{"formula": "MnRh2NiAl4", "sg": "Cmmm, orthorhombic", "xc": "SevenNet-l3i5 (machine-learned potential)", "compression modulus [GPa]": 156}
{"formula": "ferroelectric orthorhombic zirconium dioxide", "case": "biaxially strained by +2% in the (100) plane", "xc": "PET-MAD-S 1.6+D3(BJ) (machine-learned potential)", "E_strain [meV/atom]": 11.75, "direction-averaged in-plane stress σip (positive for tension) [GPa]": 8.406}
{"formula": "K2Co3O4", "sg": "C2/c, monoclinic", "xc": "PBE+U", "maximum site-projected spin moment [μB]": 2.630}
{"formula": "Zr2Ta3N5", "sg": "I4/mmm", "xc": "PBEsol", "mean atomic volume [Å^3/atom]": 11.0}
{"formula": "EuZn2Ge2", "sg": "P4/nmm, tetragonal", "case": "biaxially strained by +3% in the (110) plane", "xc": "PBEsol", "calculated VBM–CBM gap [eV]": 0.00}
{"formula": "CdZn2O3", "sg": "P63mc", "xc": "PBE", "remark": "doubtful: the gap is so narrow that the bands may be crossed or inverted", "calculated Eg (direct) [eV]": 0.131}
{"formula": "AuAg2CuIn12", "sg": "Pmm2, orthorhombic", "case": "ε_biax = +1.6% in the (100) plane, all other strains zero", "xc": "r2SCAN", "remark": "doubtful", "E_strain [meV/atom]": 3.649}
{"formula": "Ge2C3", "sg": "R3m, rhombohedral", "case": "biaxially strained by -1% in the (0001) plane", "xc": "optB88-vdW", "electronic DOS in a window of about ±0.2 eV centered on the Fermi energy [states/eV per atom]": 0.151}
{"formula": "thallium lead iodide", "sg": "Pm-3m, cubic", "xc": "rVV10", "mh* (harmonic average over directions) [m_e]": 0.125}
{"formula": "Bi6Te5Se", "sg": "P3m1, trigonal", "case": "uniaxially strained by -1% along [1-100]", "xc": "GFN1-xTB (tight binding)", "mean atomic volume [Å^3/atom]": 30.0}
{"formula": "SrCdP", "sg": "P-6m2, hexagonal", "xc": "PBE", "volumetric mass density [g/cm3]": 4.915, "average nearest-neighbour interatomic distance [Å]": 2.865, "cell length a [Å]": 4.478, "c-axis length [Å]": 4.494, "average of the 3 shortest interatomic distances from the Cd site [Å]": 2.585}
{"formula": "Cu2O", "sg": "Pn-3m", "xc": "PBE", "remark": "without LO-TO splitting", "ω_max(Γ) [cm⁻¹]": 618, "measured": "highest zone-centre phonon = 605 cm⁻¹ (cuprite, single crystal, infrared reflectance with Kramers-Kronig transformation)"}
{"formula": "InGa4AlP6", "sg": "R3, rhombohedral", "case": "biaxially strained by +2% in the (0001) plane", "xc": "r2SCAN+D3(BJ)", "lowest ω_opt(Γ) (< 0 if imaginary) [cm⁻¹]": 74.80, "mean clamped-ion dielectric constant": 9.067, "polarization-averaged long-wavelength refractive index": 3.011}
{"formula": "V2AsO5", "sg": "I4_1/amd, tetragonal", "xc": "r2SCAN", "net spin moment [μB/atom]": 0.62}
{"formula": "ScInN2", "sg": "R-3m", "case": "+2% biaxial strain in the (0001) plane, other dimensions held", "xc": "r2SCAN", "E_strain [meV/atom]": 14.51, "direction-averaged in-plane stress σip (positive for tension) [GPa]": 9.256}
{"formula": "Mn2CoGaN", "sg": "P4/mmm, tetragonal", "xc": "PBE", "electronic DOS in a window of about ±0.2 eV centered on the Fermi energy [states/eV per atom]": 0.846, "spin polarization P close to the Fermi level [%]": 9.30, "maximum site-projected spin moment [μB]": 1.340}
{"formula": "Sn2ZrTiO6", "sg": "P4mm", "xc": "LDA", "ΔHf [eV/atom]": -2.59}
{"formula": "ordered Mg0.125Cd0.375Zn0.5O", "sg": "Cm, monoclinic", "xc": "RPBE", "remark": "doubtful: it includes the strain energy of another functional's geometry", "ΔHf [eV/atom]": -1.34}
{"formula": "Zr2Mo3C3Sn2", "sg": "P3m1, trigonal", "case": "using the Ge2Mo3C3Sn2 cell parameters", "xc": "vdW-DF-cx", "electronic DOS in a window of about ±0.2 eV centered on the Fermi energy [states/eV per atom]": 0.651}
{"formula": "ordered Ga0.75Al0.25As0.75Sb0.25", "sg": "Pmm2, orthorhombic", "xc": "LDA", "cell length a [Å]": 4.053, "unit-cell edge length b [Å]": 4.054, "c-axis length [Å]": 11.43, "volumetric mass density [g/cm3]": 5.152, "average nearest-neighbour interatomic distance [Å]": 2.463}
{"formula": "TiSnS2Se2", "case": "free-standing 2D crystal", "xc": "vdW-DF-cx", "remark": "doubtful", "work function Φ [eV]": 5.91}
{"formula": "BaCdBiF", "sg": "P4/nmm, tetragonal", "case": "uniaxially strained by -1% along [001]", "xc": "PET-MAD-S 1.6 (machine-learned potential)", "lowest ω_opt(Γ) (< 0 if imaginary) [cm⁻¹]": 34.20}
{"formula": "HfZrO4", "sg": "R-3m", "xc": "SCAN", "mh* (harmonic average over directions) [m_e]": 0.707}
{"formula": "Cd4HfSnO8", "sg": "P2/m, monoclinic", "case": "biaxially strained by +0.5% in the (010) plane", "xc": "PBE", "d_max from Cd to its first coordination shell [Å]": 2.705, "out-of-plane strain normal to (010) [%]": -0.309}